In experiments on unstrained AgAlS2 (I-42d), the band gap is 3.13 eV (single crystal, room-temperature gap).
Q: What does LDA give for silver aluminum sulfide (space group P3m1, No. 156) (under uniaxial strain of -0.75% in the [0001] direction)?
A: The calculated VBM–CBM gap is 1.71 eV.

Q: What does PBEsol give for Al1 N2 Sc1 (space group P-4m2, No. 115)?
A: The bulk modulus K is 169 GPa.

Q: What does PBEsol+D3(BJ) give for Al3NP2 (space group P3m1) (+1.6% biaxial strain in the (11-20) plane, other dimensions held)?
A: The E_strained − E_unstrained is 6.679 meV per atom and the direction-averaged in-plane stress σip (positive for tension) is 3.897 GPa.

Q: What does Stillinger-Weber (force field) give for Cd1 Hg3 Se4 (space group P-43m, No. 215)?
A: The energy relative to the composition-weighted average of HgSe and CdSe in their F-43m forms is 0.059 meV per atom.

In the lab, unstrained LaTe (NaCl type, Fm-3m) shows a resistivity of 50 μΩ cm.
Task: estimate the PBEsol result for rock salt lanthanum monotelluride (space group Fm-3m, No. 225) (-4.5% equibiaxial strain in (111)).
Answer: lowest ω_opt(Γ) (< 0 if imaginary) 156.2 1/cm, phonon contribution to the basal-plane electrical resistivity at 300 K 19.07 μΩ-cm, phonon-limited resistivity along the c axis at 300 K 19.71 μΩ-cm, electron-phonon coupling strength λ 0.321 and average distance an electron travels between collisions at 300 K 7.788 nm

Task: estimate the r²SCAN result for CaCN2 (space group R-3m) (at 4 GPa).
Answer: CBM effective mass 0.59 m₀

In experiments on ZnO (P63mc), the hole mass is 0.59 m_e (wurtzite).
Q: What does PBE+D3(BJ) give for zinc oxide?
A: The directional harmonic mean hole mass ⟨1/mh*⟩⁻¹ is 0.436 m₀.

Q: What does PBEsol give for C3 Hf2 Zr1 (space group P-3m1, No. 164) (in the Hf2TiC3 lattice)?
A: The calculated VBM–CBM gap is 0.00 eV.

Task: estimate the LDA result for LiHgN (space group F-43m).
Answer: calculated VBM–CBM gap 0.00 eV

Task: estimate the PBEsol result for Al1 Ga2 N1 P2 (space group I-4m2, No. 119).
Answer: elastic stiffness constant C13 78.97 GPa, elastic stiffness constant C33 154.2 GPa, elastic stiffness constant C44 68.28 GPa, Voigt-Reuss-Hill Poisson ratio ν_VRH 0.273, HV (empirical estimate) 8.503 GPa and longitudinal wave speed cL in a polycrystal 6.748 km/s

Task: estimate the PBEsol result for As2 Mg2 Sr1 (space group P-3m1, No. 164) (remark: without LO-TO splitting).
Answer: maximum zone-center phonon frequency (no LO-TO splitting) 266 1/cm

When BeSe (F-43m) at ambient pressure is measured, the band gap is 4.0 eV.
Q: What does HSE06+D3(BJ) give for zinc blende beryllium selenide (space group F-43m, No. 216) (P = 8 GPa)?
A: The calculated VBM–CBM gap is 3.26 eV.

Q: What does PBEsol give for GaAlN2 (space group P4/mmm) (at 20 GPa)?
A: The cell parameter a is 2.860 Å, the c-axis lattice parameter is 4.048 Å, the ρ is 6.253 g/cm^3, the mean nearest-neighbour distance is 2.023 Å, the shortest center-to-vertex distance in the Al coordination polyhedron is 2.023 Å and the longest Al bond length in the first coordination shell is 2.024 Å.

Q: What does PBE give for Mo1 P3 Ta1 V1 (space group P3m1, No. 156)?
A: The near-Fermi-level density of states (DOS, window half-width ≈ 0.2 eV) is 0.424 states/eV per atom.

Task: estimate the r²SCAN result for B2 N1 P1 (space group P3m1, No. 156) (+0.75% equibiaxial strain in (0001)).
Answer: directional harmonic mean hole mass ⟨1/mh*⟩⁻¹ 0.308 m₀

In experiments on Na (Im-3m), the plasma energy is 5.7 eV (by fitting optical data) and the plasma energy is 5.91 eV (from optical plasma edge, core polarisation neglected).
Task: estimate the r²SCAN result for sodium (space group P6_3/mmc, No. 194).
Answer: near-Fermi-level density of states (DOS, window half-width ≈ 0.2 eV) 0.456 states/eV per atom, average band velocity magnitude at EF 10.87 10⁵ m/s, directionally averaged bare plasma frequency 6.110 eV, in-plane Drude plasma frequency 6.107 eV, c-axis Drude plasma frequency 6.117 eV and (ρλ)_avg over directions 14.28 10⁻¹⁶ Ω m²